Calculated properties

crystal  symmetry  functional  result  lab value
Sc2TiO5  P21/m, No. 11  hybrid DFT (HSE06)  lowest formation energy of an AB + BA antisite defect pair 0.21 eV  -
RuOF2  P6/mmm, No. 191  DFT (r2SCAN)  D_calc 2.93 g/cm³; signed distance to the hull of all other phases (positive above) 29 meV per atom; cohesive energy per atom 4.35 eV/atom  -
Mg4Rh6CuAs6  Im-3m, No. 229  DFT (r2SCAN)  D_calc 7.57 g/cm³; signed distance to the hull of all other phases (positive above) 47 meV per atom; cohesive energy per atom 4.18 eV/atom; density of states at the Fermi energy 0.34 per eV per atom  -
alpha-NaFeO2  R-3m  r2SCAN+U  largest atom-resolved magnetic moment 4.03 μ_B; volume magnetization μ0M 0.00 T; energy of the lowest non-ferromagnetic order relative to the ferromagnetic state -1 meV per magnetic atom  saturation moment per atom 1.25 μB (in a saturating field, pulsed-field magnetization to 25 T); NaFeO2 (β, Pna21): ordered moment 4.2 μB (for Fe, 290 K)